r2SCAN run on MgTe (P42/mnm), -0.5% uniaxial strain along [100] finished: volume per atom = 35.1 Å³/atom [measured: unstrained MgTe (P63mc): volume 33.00 Å³/atom (diffraction)]
mBJ run on Nb2SrO6 (P-31m), biaxially strained by -2.4% in the (0001) plane, cell otherwise fixed (remark: doubtful) finished: hole conductivity effective mass (directional harmonic mean) = 1.516 m0